compound	space group	system	theory	remark	result	experiment
alpha-platinum dioxide	P63mc, hexagonal	under biaxial strain of -1% in the (0001) plane	PET-OMat-S+D3(BJ) (machine-learned potential)	-	strain energy E_s 3.093 meV per atom; average in-plane normal stress (+ tensile, − compressive) -4.129 GPa	-
tantalum nitride	Cmcm, orthorhombic	-	rev-vdW-DF2	-	theoretical electronic band gap 0.00 eV	TaN (ε, hexagonal B35): band gap = 0 eV (a metal, no gap)
Mg2Ti2Pd	I4/mmm, tetragonal	-	OFR2	-	heat of formation -0.10 eV/atom	-
Al3InSe4	Pm-3m	-	DFT-HSE06	-	mean atomic volume 21.4 Å³/atom	-
CuCl3	C2/m	-3.6% uniaxial strain along [001], other dimensions held	EV93	-	max. atomic spin moment m_s 0.721 Bohr magnetons	-
Ca2AuCu3	Cm, monoclinic	-	DFT-HSE06	-	theoretical electronic band gap 0.00 eV	-
Mn2Fe2Ni	I4mm	+1% uniaxial strain along [001]	DFT (LDA)	-	magnetic moment per atom 2.55 μB per atom	-
RbMgAgTe2	I-4m2	-1% uniaxial strain along [001]	DFT-r2SCAN	-	mean atomic volume 32.1 Å³/atom	-
Zr3CuAl3Sn2	P-62m	-	DFT-HSE06	doubtful: it includes the strain energy of another functional's geometry	heat of formation -0.48 eV/atom	-
manganese disulfide	P-3m1, trigonal	-	DFT (LDA)	-	magnetic moment per atom 0.71 μB per atom	-
NbMoAl6	P4/mmm, tetragonal	-	DFT-PBEsol	-	theoretical electronic band gap 0.00 eV	-
Y4Al2O	I4/mmm	-	MACE-MPA-0 (machine-learned potential)	-	lowest zone-center optical phonon frequency (negative if imaginary) 78.39 cm-1	-
MnCoF6	R-3, rhombohedral	-	DFT-HSE06	not the ground state; without LO-TO splitting	highest phonon wavenumber at q = 0 (without LO–TO splitting) 629 cm-1	-
Li6S2Se	I4/mmm, tetragonal	under biaxial strain of -1.5% in the (001) plane	DFT-r2SCAN	-	out-of-plane strain ε_⊥ for the (001) orientation 0.703 %	-
Zn2OS	I-42d, tetragonal	-	DFT-PBEsol	-	heat of formation -1.09 eV/atom	-
RhCuTe4	P2/m, monoclinic	-	r²SCAN+SOC	-	DOS within ~0.2 eV of E_F 0.318 states/eV per atom	-
MgCeSn	I4/mmm	+2% biaxial strain in the (100) plane	PET-OMat-S (machine-learned potential)	-	strain energy E_s 5.846 meV per atom; average in-plane normal stress (+ tensile, − compressive) 1.625 GPa	-
Cs2SiCl6	Fm-3m	-	AM05	without LO-TO splitting	highest phonon wavenumber at q = 0 (without LO–TO splitting) 408 cm-1	-
AgAlS2	P3m1	-	DFT-HSE06	-	theoretical lowest direct bandgap 2.959 eV	AgAlS2 (I-42d): band gap = 3.19 eV (the energy of the direct band-edge exciton, at 300 K, by thermoreflectance spectroscopy, on a single crystal)
BaSrCu4	Immm, orthorhombic	-	DFT-r2SCAN	without LO-TO splitting	highest phonon wavenumber at q = 0 (without LO–TO splitting) 171 cm-1	-
NiPtAg2O4	P2/m, monoclinic	[010] axis strained uniaxially by +1.5%	DFT-HSE06	-	a 6.171 Å; b 2.975 Å; lattice constant c 6.339 Å; mass density 8.555 g/cm³; average nearest-neighbour interatomic distance 1.999 Å; shortest Ni–neighbor distance in the first coordination shell 1.903 Å	-
Pd4Zn2InSn	P4/mmm, tetragonal	-	DFT-r2SCAN	-	mean atomic volume 15.8 Å³/atom	-
PtAu2Cu9	P-3m1, trigonal	-	r²SCAN+SOC	-	DOS within ~0.4 eV of E_F 0.261 states/eV per atom	-
ScMo2B4	Immm, orthorhombic	-	r²SCAN+rVV10+SOC	-	mean atomic volume 9.9 Å³/atom	-
Ag3VS2Se2	Cmm2, orthorhombic	-	DFT (LDA)	doubtful	electron effective mass m* 3.29 m_0	-
K2GaF5	P4/mmm, tetragonal	-	r²SCAN+SOC	-	heat of formation -3.04 eV/atom	-
calcium orthostannate	Pbam, orthorhombic	(001)-plane biaxial strain: +3%, cell clamped out of plane	HISS	-	lowest zone-center optical phonon frequency (negative if imaginary) 99.70 cm-1	-
Ti7Au	P4/mmm	-	DFT-r2SCAN	-	heat of formation -0.09 eV/atom	-
CrIr3	Pm-3m, cubic	[111] axis strained uniaxially by +3%	DFT-PBEsol	-	lowest zone-center optical phonon frequency (negative if imaginary) 107.4 cm-1	-
BAl3P3Sb	Amm2, orthorhombic	-	PBEsol+D3(BJ)	-	orientationally averaged effective hole mass (harmonic average) 0.287 m_0	-
VPd	Pmma, orthorhombic	-	optPBE-vdW	without LO-TO splitting	highest phonon wavenumber at q = 0 (without LO–TO splitting) 227 cm-1	-
MgHgS2	I41/amd, tetragonal	-	BEEF-vdW	-	heat of formation -0.68 eV/atom	-